trigonal GaBNP in P3m1, at 15 GPa by r²SCAN -> volume 11.0 Å³ per atom
orthorhombic Sn₂CoAg₅ in Pmm2, at 2.5 GPa by PBE -> volume 17.8 Å³ per atom
AuCuBi in P4/nmm by PBEsol -> volume 19.5 Å³ per atom
trigonal In₃GaAs₂Sb₂ in P3m1 by PBE -> volume 31.4 Å³ per atom
hexagonal AlB₇N₈ in P-6m2 by PBE+D3 -> volume 10.1 Å³ per atom
orthorhombic BiSbSe₃ in Immm by MACE-MPA-0 (machine-learned potential) -> volume 27.7 Å³ per atom
rhombohedral MgSiN₂ in R3m by r²SCAN -> volume 10.8 Å³ per atom
cubic MnHgSi in F-43m by PBEsol (remark: not the ground state) -> volume 19.3 Å³ per atom
Fe3Pd in C2/m by PBEsol -> volume 12.3 Å³ per atom; vs observed: Fe3Pd (Pm-3m): volume 13.91 Å³/atom (diffraction)
AlGa2N3 in Imm2, +1% biaxial strain in the (001) plane by PBEsol -> volume 11.2 Å³ per atom
W4SSe7 in P3m1 by GFN1-xTB (tight binding) -> volume 18.6 Å³ per atom
rhombohedral Li₂Si in R-3m, uniaxial [0001] strain of -2% by PBEsol -> volume 16.4 Å³ per atom